PBE predicts that tetragonal MgSnSTe (P4/mmm) (at 1 GPa) has a volume of 25.6 Å³/atom.

LDA predicts that rhombohedral InGaSe$_2$ (R3m) (-1% biaxial strain in the (0001) plane) has a volume of 25.5 Å³/atom.

PBEsol predicts that rhombohedral In$_2$Al$_3$NSb$_4$ (R3m) has a volume of 27.2 Å³/atom.

PET-OMAD-S (machine-learned potential) predicts that monoclinic Zr$_2$SnPtS$_8$ (C2/m) (+2.4% biaxial strain in the (100) plane) has a volume of 22.3 Å³/atom.

PET-OMat-S (machine-learned potential) predicts that NbVN2 (P-6) (+3% biaxial strain in the (0001) plane) has a volume of 10.4 Å³/atom.

GFN1-xTB (tight binding) gives SnSi7C8 (P3m1) (+1.6% biaxial strain in the (0001) plane) a volume of 11.8 Å³/atom.

PBEsol predicts that trigonal Mo$_3$Re$_7$ (P3m1) (at 2.5 GPa) has a volume of 14.8 Å³/atom.

PBE gives orthorhombic TiNbGe$_2$ (Cmmm) (at 5 GPa) a volume of 16.1 Å³/atom.

Measurements on Cs2SnCl6 (Fm-3m) find a volume of 30.77 Å³/atom (diffraction). LDA gives cubic Cs$_2$SnCl$_6$ (Fm-3m) a volume of 27.6 Å³/atom.

GFN1-xTB (tight binding) gives orthorhombic Al$_4$P$_3$As (Pmm2) a volume of 21.4 Å³/atom.

SevenNet-0 (machine-learned potential) gives CaPbTi2O6 (Pmm2) a volume of 13.7 Å³/atom.

PBE predicts that Hf2InC MAX phase (P63/mmc) has a volume of 17.8 Å³/atom.

Stillinger-Weber (force field) gives tetragonal CdZn$_4$S$_5$ (I-4m2) a volume of 20.7 Å³/atom.

PBEsol predicts that monoclinic WTi$_2$VO$_8$ (Pm) has a volume of 10.4 Å³/atom.

CHGNet 0.3.0 (machine-learned potential) gives Gd2SiMoO8 (I-4) a volume of 12.4 Å³/atom.

optB88-vdW gives Cs2AgAsBr6 (Fm-3m) a volume of 33.7 Å³/atom.

RPBE predicts that Hg2SeTe (P3m1) has a volume of 35.4 Å³/atom.

LDA predicts that trigonal InAlSeTe (P3m1) (+1.6% biaxial strain in the (0001) plane) has a volume of 29.1 Å³/atom.

PBEsol predicts that cubic KNbF$_3$ (Pm-3m) (at 12 GPa) has a volume of 14.1 Å³/atom.

MACE-MPA-0+D3(BJ) (machine-learned potential) gives 1T-HfS2 (P-3m1) a volume of 21.6 Å³/atom.

LDA predicts that monoclinic SnTiMoS$_6$ (Cm) has a volume of 18.3 Å³/atom.

PBEsol predicts that monoclinic Fe$_5$Ni$_3$ (C2) has a volume of 10.9 Å³/atom.

r²SCAN+SOC predicts that hexagonal AuC$_6$ (P6/mmm) (at 3 GPa) has a volume of 11.8 Å³/atom.

PBE+D3(BJ) predicts that Ca2NBr (R-3m) has a volume of 20.0 Å³/atom.